Calculated properties

NbAu$_{2}$ (P6/mmm, #191) | RPBE | atomic volume: 17.9 Å3/atom; vs measured: volume = 16.89 Å³/atom (diffraction)
Lu5Ge3 (P63/mcm) | HSE06 | atomic volume: 23.2 Å3/atom
gamma-InSe (R3m) | BLYP (remark: it relaxed far from the starting structure) | atomic volume: 53.8 Å3/atom
tetragonal caesium superoxide | rev-vdW-DF2 | atomic volume: 22.9 Å3/atom; vs measured: volume = 24.55 Å³/atom (diffraction)
tetragonal Na3PS4 (P-421c) | PBE | atomic volume: 22.1 Å3/atom; vs measured: volume = 21.44 Å³/atom (300 K, diffraction)
CaZn$_{2}$ (Imma, #74) | SCAN | atomic volume: 20.2 Å3/atom
α-trimagnesium diantimonide | PBE | atomic volume: 26.6 Å3/atom; vs measured: volume = 26.18 Å³/atom (diffraction)
alpha-sodium trioxovanadate(V) | revPBE | atomic volume: 15.8 Å3/atom; vs measured: NaVO3 (Cc): volume = 13.74 Å³/atom (diffraction)
Cs$_{2}$ZnGe$_{3}$Te$_{8}$ (P2$_{1}$2$_{1}$2$_{1}$, #19) | MS2 | atomic volume: 37.1 Å3/atom; vs measured: volume = 35.86 Å³/atom (293 K, diffraction)
wolframite-type magnesium tungsten oxide | LAK | atomic volume: 11.0 Å3/atom; vs measured: volume = 11.00 Å³/atom (diffraction)
CsHoZnTe3 (Cmcm) | LAK | atomic volume: 37.9 Å3/atom; vs measured: volume = 35.31 Å³/atom (153 K, diffraction)
Ruddlesden–Popper Sr$_{3}$Ti$_{2}$O$_{7}$ | MS2 | atomic volume: 12.9 Å3/atom; vs measured: volume = 12.92 Å³/atom (diffraction)